First-principles data

Q: What does HSEsol give for Na<sub>2</sub>W<sub>2</sub>O<sub>7</sub> (disodium ditungstate) [Cmce]?
A: The volume is 14 Å³/atom.
When it is measured, the volume is 14.36 Å³/atom (diffraction).

Q: What does AM05 give for LuNiSi3 [Cmmm]?
A: The volume is 15 Å³/atom.

Q: What does PBEsol give for Sn<sub>2</sub>Ir [Fm-3m]?
A: The volume is 21 Å³/atom.
In the lab, it shows a volume of 21.22 Å³/atom (diffraction).

Q: What does r2SCAN give for GaCl<sub>3</sub> (gallium chloride) [C2/m]?
A: The volume is 31 Å³/atom.
In experiments on it, the volume is 29.31 Å³/atom (diffraction).